First-principles data

At the GGA-PBEsol level, CoNiAu$_2$Sn$_4$ [No. 12] (ε$_{biax}$ = -3% in the (001) plane) shows a density of states within about 0.2 eV of the Fermi level of 0.470 states/eV per atom, an energy relative to the unstrained cell of 17.28 meV/atom and a mean in-plane stress, positive in tension of -4.855 GPa.
In the lab, BaTiO3 (Pm-3m) shows a volume of 12.87 Å³/atom (diffraction). At the LDA level, cubic barium titanate [No. 221] shows a volume of 12.2 Å³ per atom.
At the LDA level, rock-salt scandium antimonide shows a density of states within about 0.2 eV of the Fermi level of 0.187 states/eV per atom and a mean Fermi velocity of 6.510 10⁵ m/s.
At the MS2 level, a 2D slab of HfTiS$_2$Se$_2$ shows a calculated band gap of 0.00 eV.
According to r²SCAN, In$_4$PAsSb$_2$ [No. 156] (remark: without LO-TO splitting) has a highest zone-center phonon of 301 cm⁻¹.
At the PET-MAD-S 1.6 (machine-learned potential) level, zinc-blende AlAs [F-43m] (+1.5% uniaxial strain along [001]) shows an energy relative to the unstrained cell of 1.218 meV/atom and a uniaxial stress, positive in tension of 1.125 GPa.
In experiments on GaFeO3 (orthorhombic Pc2_1n, Pna21), the saturation moment per atom is 0.09 μB (ceramic, 5 K, vibrating sample magnetometry). At the r²SCAN level, GaFeO$_3$ [No. 221] shows a magnetic moment of 0.61 μB per atom.
According to GGA-PBE, RbOs$_2$S$_6$ [No. 227] has a density of states within about 0.4 eV of the Fermi level of 0.954 states/eV per atom.
According to GGA-PBEsol, Na$_2$Cu$_2$TeO$_6$ [No. 12] has a shortest distance from Cu to its first shell of neighbours of 1.957 Å and a longest distance from Cu to its first shell of neighbours of 1.982 Å.
Experiment gives BaZrO3 (Pm-3m) a formation enthalpy of -1779 kJ/mol (cubic perovskite, powder, 298.15 K, bomb calorimetry). At the GGA-PBEsol level, cubic BaZrO3 [Pm-3m] shows a formation energy of -3.38 eV per atom.
At the GGA-PBE level, Ta$_3$Ru$_5$B$_2$ [No. 127] (under uniaxial strain of -3.6% in the [110] direction, other dimensions fixed) shows a density of states within about 0.4 eV of the Fermi level of 0.268 states/eV per atom, an energy relative to the unstrained cell of 29.06 meV/atom and a uniaxial stress, positive in tension of -19.84 GPa.
When BiSI (Pnma) is measured, the volume is 29.62 Å³/atom (diffraction). According to CHGNet 0.3.0+D3(BJ) (machine-learned potential), demicheleite-(I) (BiSI) [Pnma] has a volume of 29.1 Å³ per atom.